Calculated properties

| Crystal | Space group | Case | Method | Calculated VBM–CBM gap [eV] | experiment |
|---|---|---|---|---|---|
| Be2SiO4 | R-3 | - | evGW0 | 9.82 | band gap 8.5 eV (single crystal, 300 K, estimate from VUV reflection and luminescence excitation spectra) |
| K3VO4 | Pnma | - | DD-r²SCANH | 7.89 | - |
| tetragonal lanthanum rhodium arsenide (LaRh2As2) | P4/nmm, No. 129 | - | PBE | 0.00 | band gap 0 eV (tetragonal CaBe2Ge2-type, metallic, no gap) |
| orthorhombic PON (phosphorus oxynitride) | P212121, No. 19 | no spin | r2SCAN | 5.16 | - |
| triclinic RhAsF8 | P-1, No. 2 | - | HSE06 | 3.44 | - |
| monoclinic lithium magnesium gallium oxide (Li7Mg2Ga7O16) | P2/m, No. 10 | - | HSE06 | 5.84 | - |
| CdW2S7 | C2 | - | r²SCAN+rVV10 | 1.64 | - |
| cubic SnTe3O8 | Ia-3, No. 206 | - | r2SCAN | 3.84 | - |
| Na3VO4 | Pmn21 | - | r2SCAN | 4.48 | - |
| tetragonal cesium calcium hydride (Cs2CaH4) | I4/mmm, No. 139 | - | r2SCAN | 3.45 | - |
| tetragonal lanthanum cobalt germanide (LaCoGe) | P4/nmm, No. 129 | no spin | r2SCAN | 0.00 | - |
| rhombohedral calcium magnesium sulfide (CaMgS2) | R-3m, No. 166 | - | HSE06 | 3.79 | - |
| rhombohedral sodium hafnium phosphide (NaHf4P5) | R-3m, No. 166 | - | r2SCAN | 0.00 | - |
| orthorhombic CuSe3I | Pmna, No. 53 | - | HSE06 | 1.89 | CuSe3I (R-3m): band gap 1.95 eV |
| monoclinic lead aluminum fluoride (PbAlF5) | P2/c, No. 13 | - | an optimally tuned hybrid with spin-orbit coupling | 8.47 | - |
| matlockite-type lead fluoroiodide | - | - | HSE06+D3 | 2.48 | - |